Simulation summary

With HSE06 hybrid DFT, we obtain for the (100) facet of Cu$_5$GaAl$_2$ [I4/mmm] (film thickness 8.4 Å) a calculated band gap E$_g$ of 0.0 eV.
Calculations on the (11-20) facet of BaIrPdO$_6$ [P312] (film thickness 7.8 Å) with r2SCAN meta-GGA yield a calculated band gap E$_g$ of 0.0 eV.
With DFT (PBEsol), we obtain for Pt₆IrFe [I4/mmm] a calculated band gap E$_g$ of 0.0 eV.
Calculations on the (100) facet of KNOF$_2$ [Pnma] (film thickness 6.9 Å) with r2SCAN meta-GGA yield a calculated band gap E$_g$ of 3.8 eV.
Calculations on the (11-20) facet of RaCd$_2$P$_2$ [P-3m1] (film thickness 11.0 Å) with HSE06 hybrid DFT yield a calculated band gap E$_g$ of 1.1 eV.
With HSE06 hybrid DFT, we obtain for In$_4$GaP$_3$Sb$_2$ [Imm2] a calculated band gap E$_g$ of 0.4 eV.
Calculations on RbKMgH$_4$ [I4mm] with HSE06 hybrid DFT yield a calculated band gap E$_g$ of 4.4 eV.
Calculations on the (11-20) surface of BaCuSi [P-6m2] (12.3 Å film) with HSE06 hybrid DFT yield a calculated band gap E$_g$ of 0.0 eV.
With DFT (PBEsol), we obtain for a (001) film of AuIn (roughly 13 Å in thickness, outermost In sites occupied by Pd) a calculated band gap E$_g$ of 0.0 eV.
Calculations on the (001) surface of ZrTa5Mo6 [Immm] (13.6 Å film) with HSE03 yield a calculated band gap E$_g$ of 0.0 eV.
With DFT-LDA, we obtain for a sheet of PbSnSSe [Pm] (2 ML) (remark: doubtful: the gap is so narrow that the bands may be crossed or inverted) a calculated band gap E$_g$ of 0.1 eV.
With HSE06 hybrid DFT, we obtain for MgCd$_4$S$_3$TeSe [Pm] a calculated band gap E$_g$ of 1.3 eV.
With HSE06 hybrid DFT, we obtain for a (0001) film of Ni2Sn3 (about 11 Å thick, with Pd for the outermost Ni) a calculated band gap E$_g$ of 0.0 eV.
Calculations on a (001) film of V4Pd5 (about 7 Å thick) with r2SCAN meta-GGA yield a calculated band gap E$_g$ of 0.0 eV.
Calculations on a sheet of HfSeTe [C2/m] (3 ML) with r2SCAN meta-GGA yield a calculated band gap E$_g$ of 0.2 eV.
Calculations on K2ThAu2Te4 [C2/m] with DFT (PBEsol) yield a calculated band gap E$_g$ of 0.7 eV.
Calculations on ordered Hf$_{0.75}$Zr$_{1.25}$O [Imm2] with HSE06 hybrid DFT yield a calculated band gap E$_g$ of 0.0 eV.
With HSE06 hybrid DFT, we obtain for the (110) surface of W3Mo2Ni [Amm2] (7.8 Å film) a calculated band gap E$_g$ of 0.0 eV.
Calculations on the (010) surface of NiV2Se4 [C2/m] (8.3 Å film) with SG4 yield a calculated band gap E$_g$ of 0.0 eV.
Calculations on the (110) facet of CaPd$_2$Sb [Pnma] (film thickness 7.8 Å) with r2SCAN meta-GGA yield a calculated band gap E$_g$ of 0.0 eV.
With HSE12, we obtain for Ag$_2$Zn$_8$Ga [C2/m] a calculated band gap E$_g$ of 0.0 eV.
Calculations on the (10-11) facet of RaAs$_2$O$_6$ [P-31m] (film thickness 3.5 Å) with DFT (PBEsol) yield a calculated band gap E$_g$ of 3.6 eV.
With SG4, we obtain for CaMgGa$_2$ [Fm-3m] a calculated band gap E$_g$ of 0.0 eV.
Calculations on a sheet of SnSSe [P6$_3$mc] (2 ML) with DFT-LDA yield a calculated band gap E$_g$ of 0.6 eV. In experiments on SnSSe (alloy, P-3m1), the band gap is 1.59 eV (nanostructure, diffuse reflectance).
With HSE06 hybrid DFT, we obtain for LaTiO$_3$ [C2/m] (remark: doubtful) a calculated band gap E$_g$ of 0.3 eV. Experimentally, LaTiO3 (orthorhombic perovskite, Pnma) has a band gap of 0.2 eV (Mott gap).
With HSE06 hybrid DFT, we obtain for the (010) facet of YAsSe [Pnma] (film thickness 9.6 Å) a calculated band gap E$_g$ of 0.0 eV.
Calculations on Mn$_2$Rh$_3$Sb [P-3m1] with HSE06 hybrid DFT yield a calculated band gap E$_g$ of 0.0 eV.
With HSE12s, we obtain for the (010) surface of Au4Sn2Bi3 [C2/m] (8.4 Å film) a calculated band gap E$_g$ of 0.0 eV.
Calculations on Bi2Se2Te [R3m] with HSE06+D3 yield a calculated band gap E$_g$ of 0.8 eV. When Bi2Se2Te (alloy, R-3m) is measured, the band gap is 0.25 eV (ARPES at 10-80 K).
Calculations on the (001) facet of perovskite InCrO$_3$ (film thickness 5.2 Å) with r2SCAN+rVV10 (remark: not the ground state) yield a calculated band gap E$_g$ of 0.6 eV.
With LDA (VWN), we obtain for AgHgSCl [Pmma] a calculated band gap E$_g$ of 1.2 eV.
With HSE06 hybrid DFT, we obtain for the (11-20) surface of W3MoC4 [P-6m2] (5.8 Å film) a calculated band gap E$_g$ of 0.0 eV.